cubic PdTe2 in Pa-3, no. 205 by PET-MAD-S 1.6 (machine-learned potential) → longitudinal speed of sound in a polycrystal 3.317 km/s, transverse speed of sound in a polycrystal 1.404 km/s, elastic Debye temperature 161.0 K [observed: PdTe2 (layered transition metal dichalcogenide, P-3m1): Debye temperature 212 K (single crystal, calorimetric, relaxation calorimetry)]
cubic WNi4Al in F-43m, no. 216, cell parameters taken from WMn4Al by MACE-MPA-0 (machine-learned potential) → longitudinal speed of sound in a polycrystal 5.262 km/s, transverse speed of sound in a polycrystal 2.627 km/s, elastic Debye temperature 380.5 K